formula & space group & system & method & remark & calculated band gap [eV] & measured \\
\hline
weissbergite (TlSbS₂) & - & - & BLYP & - & 1.72 & band gap 1.56 eV (300 K, indirect, reflectivity) \\
tetragonal BiOCl & P4/nmm & - & r2SCAN+rVV10, corrected for spin-orbit coupling & - & 2.65 & band gap 3.3 eV (matlockite, indirect, approximate) \\
CsCl-type CsI & - & - & r2SCAN+rVV10, corrected for spin-orbit coupling & - & 4.28 & band gap 6.2 eV \\
orthorhombic Cu1 Rb2 S4 V1 & Fddd & geometry optimized at the r²SCAN+rVV10 level & LAK & - & 1.56 & - \\
monoclinic Se3 Zr1 & P2₁/m & - & HSEsol & - & 1.03 & optical gap 1.25 eV (Se3 Zr1 type) \\
monoclinic CrCl₃ & - & - & rVV10 & - & 1.88 & optical gap 3.1 eV (monoclinic layered, optical transmission) \\
RbInS2 & C2/c & on the r2SCAN+rVV10 structure & DD-r2SCANH with spin-orbit coupling & - & 4.21 & - \\
kyawthuite (BiSbO4) & C2/c & - & HSE06+D3 & - & 4.48 & - \\
tetragonal F4 Sn1 & I4/mmm & - & DFT-r2SCAN & - & 4.16 & - \\
trigonal Ba5 Nb4 O15 & P3̄m1 & - & PBE+D3 & - & 2.78 & band gap 3.8 eV \\
triclinic S11 Ta2 Tl4 & P1̄ & geometry optimized at the r²SCAN+rVV10 level & r2SCAN+DMFT at 600 K with a fixed double counting, paramagnetic & - & 2.00 & - \\
CaMgSi & Pnma & - & optB86b-vdW & - & 0.00 & band gap 0.26 eV (photoemission) \\
hexagonal B12 Ga3 I1 K3 S12 Sm1 & P6₃22 & - & DFT-HSE06 & 4f levels left out & 3.42 & optical gap 2.35 eV (diffuse reflectance) \\
monoclinic F4 Mg1 Sr1 & P2₁ & - & r2SCAN+rVV10 & - & 7.67 & - \\
MoI2 & Cmce & - & HSE06, corrected for spin-orbit coupling & it relaxed far from the starting structure & 2.46 & - \\
monoclinic Cs1 S2 Sb1 & P2₁/c & - & DFT-PBE & - & 1.72 & - \\
tetragonal O4 V1 Y1 & I4₁/amd & - & HSEsol & - & 4.58 & band gap 3.7 eV (host lattice of activated phosphor) \\
orthorhombic LuFeO3 & Pnma & - & LAK & - & 2.14 & optical gap 2.06 eV (orthorhombic perovskite, powder, direct-transition Tauc fit, UV-vis absorbance) \\
monoclinic Ge1 In2 Na2 S6 & Cc & - & r2SCANh & - & 3.47 & band gap 3.17 eV (powder, 298 K, UV-vis diffuse reflectance) \\
rhombohedral Ba3 Cr2 O8 & R3̄m & - & DFT-PBEsol & - & 0.00 & - \\
MnPSe3 & R-3 & - & optB86b-vdW & - & 0.80 & optical gap 2.27 eV (at an unstated temperature, by optical absorption) \\
orthorhombic Ba3 Dy2 P4 S16 & Pbcn & - & vdW-DF2 & 4f levels left out & 2.20 & - \\
trigonal F12 H24 N6 O12 S3 Sb4 & P3 & - & DFT-HSE06 & it relaxed far from the starting structure & 5.58 & - \\
orthorhombic Se5 Sn1 Sr2 & P2₁2₁2 & geometry optimized at the r²SCAN+rVV10 level & r2SCANh & - & 1.82 & - \\